Calculated properties

Q: What does r2SCAN meta-GGA give for AgVO3 (space group Pnma)?
A: The mean atomic volume is 14.4 Å³ per atom.
Experimentally, AgVO3 (C2/c) has a volume of 14.08 Å³/atom (diffraction).

Task: estimate the DFT (PBEsol) result for cubic MnNb15C16 (space group Im-3m, cubic).
Answer: formation energy -0.54 eV/atom

Q: What does r2SCAN meta-GGA give for orthorhombic Sc$_3$BiAs (space group #62)?
A: The shear elastic modulus is 41 GPa and the E-modulus is 103 GPa.

Task: estimate the DFT-LDA result for MoOs2Ir2 (space group R-3m).
Answer: bulk modulus B$_0$ 391 GPa

Task: estimate the r2SCAN meta-GGA result for Pr4Ru3Rh12Hg9B8 (space group C2/m).
Answer: weighted surface energy γ̄ (Wulff shape) 0.86 J/m², Wulff area fraction of the main facet family 56 %, ECS flatness 2.57, elongation of the Wulff shape 1.02, Wulff crystal sphericity 0.77 and nanoparticle formation energy (size 5 nm) -0.346 eV/atom

Q: What does HSE06 hybrid DFT give for orthorhombic Ga$_3$Al$_5$O$_{12}$ (space group #74)?
A: The magnetic moment per atom is 0.00 Bohr magnetons per atom.

Task: estimate the r2SCAN meta-GGA result for tetragonal LiGdHg$_{22}$Cd$_8$S$_{32}$ (space group #111).
Answer: bulk modulus B$_0$ 56 GPa

Q: What does HSE06 hybrid DFT give for rhombohedral Ag$_2$TeCl$_6$ (space group #148)?
A: The theoretical E$_g$ (direct) is 3.56 eV.

Q: What does r²SCAN+rVV10 give for tetragonal Nb$_4$InBi (space group #107)?
A: The bulk modulus B$_0$ is 104 GPa.

Q: What does r2SCAN meta-GGA give for a (11$\bar{2}$0)-oriented trigonal Ga$_{16}$As$_{15}$I surface (space group #156)?
A: The VBM depth below vacuum is 4.49 eV.

Task: estimate the HSE06 hybrid DFT result for tetragonal ZnBe$_3$Se$_4$ (space group #121).
Answer: N$_v$*K* for holes (HSE06) 0.9, smallest eigenvalue of the HSE06 hole effective mass tensor 0.60 mₑ, largest principal hole effective mass (HSE06) 0.67 mₑ, smallest HSE06 direct gap between the top two valence bands near the band edge 0.04 eV, assured hole complexity factor calculated with the HSE06 hybrid functional 0.9 and assured HSE06 hole DOS effective mass 0.59 mₑ

Task: estimate the r²SCANh result for tetragonal Nb$_3$Ir$_2$PtAl$_2$Sb (space group #119).
Answer: theoretical band gap 0.41 eV

Q: What does r²SCAN+U give for CdSn4S8 (space group F-43m)?
A: The shear elastic modulus is 12 GPa and the E-modulus is 33 GPa.

Q: What does r²SCAN+rVV10 give for orthorhombic SnGe$_2$S$_3$ (space group #31)?
A: The magnetic moment per atom is 0.00 Bohr magnetons per atom.

Q: What does r²SCAN+rVV10 give for orthorhombic MgInSbTe (space group #24)?
A: The crystal density is 4.69 g cm⁻³, the ΔE vs. competing phases is 116 meV per atom and the cohesive energy E$_c$ is 2.94 eV/atom.

Q: What does r2SCAN meta-GGA give for beta-CrAsO$_4$?
A: The mean atomic volume is 11.2 Å³ per atom.

Q: What does DFT (PBEsol) give for monoclinic NbSb$_2$ (space group #12)?
A: The crystal density is 8.40 g cm⁻³ and the total DOS at the Fermi energy is 0.15 per eV per atom.
In the lab, it shows a density of 8.22 g/cm³ (monoclinic).

Q: What does r2SCAN meta-GGA give for rhombohedral Zr$_3$Cu$_2$P$_4$ (space group #166)?
A: The bulk modulus B$_0$ is 139 GPa.

Q: What does r2SCAN meta-GGA give for orthorhombic Cr$_5$B$_4$ (space group #71)?
A: The bulk modulus B$_0$ is 224 GPa.

Q: What does r2SCAN meta-GGA give for triclinic MgSc8In22TcS48 (space group P1)?
A: The shear elastic modulus is 30 GPa and the E-modulus is 80 GPa.

Q: What does r2SCAN meta-GGA give for tetragonal Hf$_3$Nb$_2$Sb$_3$ (space group #129)?
A: The shear elastic modulus is 36 GPa and the E-modulus is 98 GPa.

Task: estimate the HSE06 hybrid DFT result for tetragonal Mg$_4$Ti$_3$O$_{10}$ (space group #88).
Answer: magnetic moment per atom 0.00 Bohr magnetons per atom

Task: estimate the the study of adsorption in HSE06 (starting from r²SCAN's structures) result for the (001) surface of monoclinic WO3 (space group P21/c).
Answer: energy of adsorption of NH$_3$ from the Heyd–Scuseria–Ernzerhof (HSE06) functional -1.15 eV

Task: estimate the r2SCAN meta-GGA result for Ta4Ga2C3 (space group P63/mmc).
Answer: formation energy -0.59 eV/atom